DFT results

When LuScSe2O6F2 in Pm is calculated with LC-ωPBE (remark: doubtful: the cell and its end members may not have kept one structure), the energy of mixing from ScSeO3F and LuSeO3F in the P21/m structure is 14.28 meV/atom.
We ran sX-LDA on stannite Cu2CdSiTe4 in I-42m (-2% uniaxial strain along [100]) and found that its volume is 27.4 Å³ per atom.
We ran DD-r2SCANH on CaN2Cl2 in C2/m and found that its theoretical band gap is 10.10 eV.
We ran vdW-DF-cx on Hf2NbIn in P4/mmm and found that its density of states within about 0.2 eV of the Fermi level is 0.927 states/eV per atom.
We ran DFT-HSE06 on CaFeOS in P21 and found that its theoretical band gap is 3.01 eV. In the lab, CaFeOS (polar hexagonal layered, CaZnOS type, P63mc) shows a band gap of 1.43 eV (powder, diffuse reflectance UV-visible spectroscopy).
We ran SCAN on Na2LiInI4 in I4/mmm and found that its formation energy is -1.29 eV per atom.
When BiSb3O8 in C2 is calculated with DFT-r2SCAN, the mean distance from Bi to its 4 nearest neighbours is 2.254 Å and the mean distance from Sb to its 4 nearest neighbours is 2.024 Å.
When CsKSe in R-3m is calculated with AM05, the volume is 44.0 Å³ per atom.
We ran Stillinger-Weber (force field) on ZnS in P3m1 (+1% biaxial strain in the (11-20) plane) and found that its volume is 19.9 Å³ per atom. Experiment gives unstrained ZnS (8-layer polytype, P63mc) a volume of 19.71 Å³/atom (diffraction).
We ran DFT-HSE06 on MgLaAg2Al in I-4m2 and found that its lowest optical phonon at the zone centre (negative if imaginary) is 80.03 cm⁻¹.
We ran DFT-r2SCAN on GaAl4Sb3As2 in R3m and found that its volume is 26.8 Å³ per atom.
When Mg8SeSTe6 in Pm is calculated with DFT-r2SCAN, the static dielectric constant is 7.3.
When K4SeTe in R-3m is calculated with DFT-r2SCAN, the density is 2.413 g/cm³, the mean distance to the nearest neighbour is 3.369 Å, the lattice constant a is 5.613 Å, the lattice constant c is 27.46 Å and the mean distance from K to its 4 nearest neighbours is 3.437 Å.
We ran DFT-r2SCAN on Pb4GeSn3 in Amm2 and found that its lowest optical phonon at the zone centre (negative if imaginary) is 17.37 cm⁻¹.
When TaSi in Cmcm is calculated with HISS, the theoretical band gap is 0.00 eV.
We ran PET-OMat-S (machine-learned potential) on YAgSn2S4 in P2/m (-2% uniaxial strain along [001]) and found that its energy relative to the unstrained cell is 1.729 meV/atom and its uniaxial stress, positive in tension is -1.135 GPa.